DFT results

Crystal & Symmetry & Case & measured & Functional & Remark & Result \\
\hline
Ag3NiB2O6 & P21/c & - & - & PBE+U & - & maximum spin magnetic moment on a single atom 1.830 Bohr magnetons \\
TaIrO4 & Pmmm & - & - & r²SCAN & - & heat of formation -1.96 eV/atom \\
ordered Hf$_{0.5}$Ti$_{0.5}$WO$_{4}$ & Cmm2, #35 & -0.75% biaxial strain parallel to (001) & - & revPBE & - & DOS within ~0.4 eV of E$_{F}$ 0.478 states/eV per atom; ΔE vs. the undeformed cell 1.539 meV atom⁻¹; average in-plane normal stress (+ tensile, − compressive) -2.312 GPa \\
AlInSe2Te & R3m & - & - & PBE+D3(BJ) & - & DOS within ~0.2 eV of E$_{F}$ 0.260 states/eV per atom \\
ordered Mg$_{0.75}$Hg$_{0.25}$S$_{0.75}$Se$_{0.25}$ & Pm, #6 & - & - & PET-OMat-S+D3(BJ) (machine-learned potential) & - & bulk elastic modulus 55 GPa \\
ordered Ge$_{0.75}$Si$_{0.25}$ & Cm, #8 & - & - & HSE06@PBE & - & calculated lowest direct bandgap 1.012 eV \\
2H-CuScO$_{2}$ & - & +1.2% biaxial strain parallel to (10$\bar{1}$0) & - & PBEsol & - & frequency of the lowest Γ-point optical mode (negative values denote imaginary frequencies) 56.97 1/cm \\
ordered W$_{0.5}$Mo$_{0.5}$N & Pnnm, #58 & -0.8% biaxial strain parallel to (001) & - & PBE & - & mean atomic volume 10.1 Å³ per atom \\
Si$_{4}$C$_{3}$Ge & Cm, #8 & uniaxial strain ∥ [001]: +1% & - & PBEsol & - & calculated band-gap energy 0.00 eV \\
HfMo2VO8 & P-4m2 & - & - & LAK & - & DOS within ~0.4 eV of E$_{F}$ 0.416 states/eV per atom; near-E$_{F}$ spin polarization 31.28 %; maximum spin magnetic moment on a single atom 1.779 Bohr magnetons \\
zinc-blende gallium nitride & - & under biaxial strain of +2.4% in the (110) plane, other dimensions fixed & unstrained GaN (zinc blende, F-43m): band gap 3.28 eV (direct) & GW (G₀W₀@PBE) & - & calculated lowest direct bandgap 2.368 eV \\
GaSbSTe2 & - & sheet & - & PBE+SOC & doubtful & ionization potential 5.50 eV \\
chromium(III) sulfide (Cr$_{2}$S$_{3}$) & R$\bar{3}$, #148 & in the Cr$_{2}$Se$_{3}$ lattice & unstrained Cr2S3 (R-3): band gap 0.98 eV (powder, UV-Vis absorption) & AM05 & - & calculated lowest direct bandgap 0.422 eV \\
NbW2C3 & P-6m2 & P3m1 order with 33% unlike pairs & - & PBEsol & - & mean atomic volume 12.2 Å³ per atom \\
TiCo2Al & P4/mmm & - & TiCo2Al (Fm-3m): formation enthalpy -220 kJ/mol (powder, 298 K, high-temperature direct synthesis calorimetry) & PBE & doubtful: it includes the strain energy of another functional's geometry & heat of formation -0.52 eV/atom \\
ordered Ta$_{0.25}$Nb$_{0.75}$O$_{2}$ & Cmmm, #65 & - & - & r²SCAN & - & DOS within ~0.4 eV of E$_{F}$ 0.328 states/eV per atom \\
C$_{3}$Si & P$\bar{4}$m2, #115 & -1% biaxial strain parallel to (001) & - & Tersoff (force field) & - & ΔE vs. the undeformed cell 24.45 meV atom⁻¹; average in-plane normal stress (+ tensile, − compressive) -40.12 GPa \\
AlGa$_{4}$NP$_{4}$ & R3m, #160 & - & - & PET-OMat-S (machine-learned potential) & - & elastic stiffness coefficient c$_{44}$ 43.16 GPa; ν$_{H}$ 0.266; estimated Vickers hardness (empirical correlation) 7.070 GPa; polycrystalline longitudinal sound velocity 6.111 km/s; transverse sound velocity v$_{t}$ of the polycrystalline aggregate 3.450 km/s; Debye temperature from elastic constants 430.2 K \\
GeTi$_{3}$O$_{8}$ & R3m, #160 & +1.2% biaxial strain parallel to (0001) & - & PBEsol & - & calculated lowest direct bandgap 3.517 eV \\
ordered WS$_{0.75}$Se$_{1.25}$ & Cm, #8 & -1.5% biaxial strain parallel to (100) & - & GFN1-xTB (tight binding) & doubtful & harmonic mean of the directional hole effective masses 0.823 m0 \\
KCuO & F-43m & - & - & WC & - & heat of formation -0.23 eV/atom \\
rock-salt gadolinium bismuthide & - & -1.6% biaxial strain parallel to (111) & - & LDA & doubtful & DOS within ~0.2 eV of E$_{F}$ 0.163 states/eV per atom; near-E$_{F}$ spin polarization 14.94 % \\
thenardite (sodium sulfate) & Fddd, #70 & +3% biaxial strain parallel to (001) & - & rSCAN & - & average electron effective mass 0.53 m0 \\
scandium tantalate (ScTaO$_{4}$) & Cmmm, #65 & -1% biaxial strain parallel to (100) & - & PBEsol & - & mean atomic volume 11.6 Å³ per atom \\